DFT results

formula & space group & system & functional & remark & electron affinity (EA) [eV] & lab value \\
\hline
In₃GaP₄ & I4̄2m & (100)-oriented surface, film thickness 11.5 Å & r2SCAN+D3(BJ)-ATM & - & 4.03 & - \\
In₂Te₃ & R3̄c & (101̄1)-oriented surface, film thickness 9.2 Å & WC & - & 4.91 & - \\
Sn2GeSe3 & P3m1 & (11-20) surface, 8.2 Å film & DFT-PBEsol & - & 3.99 & - \\
BaCa₂P₂ & P3̄m1 & (101̄1)-oriented surface, film thickness 10.8 Å & DFT-PBEsol & - & 1.87 & - \\
MoTe₂ & P6̄m2 & free-standing 2D crystal, 4-layer-thick film & HISS & - & 3.83 & MoTe2 (P63/mmc): electron affinity 4.14 eV (film, 5.6 nm, UPS valence edge combined with the Tauc gap) \\
Li₂BrI & I4̄2d & (110)-oriented surface, film thickness 6.4 Å & DFT-r2SCAN & - & 1.59 & - \\
InAlS₂ & C2 & (100)-oriented surface, film thickness 15.0 Å & HSEsol & - & 3.32 & - \\
Sb₄STe₅ & - & neutral missing tellurium atom (site 5 of 5) in a sheet, periodic cell with 20 atoms & DFT-r2SCAN & doubtful & 4.34 & - \\
HfZrS2Se2 & - & sheet & DFT-PBEsol & - & 5.14 & - \\
CaTiF6 & C2/m & (100) surface, 12.3 Å film & TASK & - & 3.94 & - \\
Ga2GeS & I-42d & (110) surface, 15.8 Å film & HSEsol & - & 3.81 & - \\
In₂PAs & Pmn2₁ & (100)-oriented surface, film thickness 4.2 Å & DFT-r2SCAN & - & 3.49 & - \\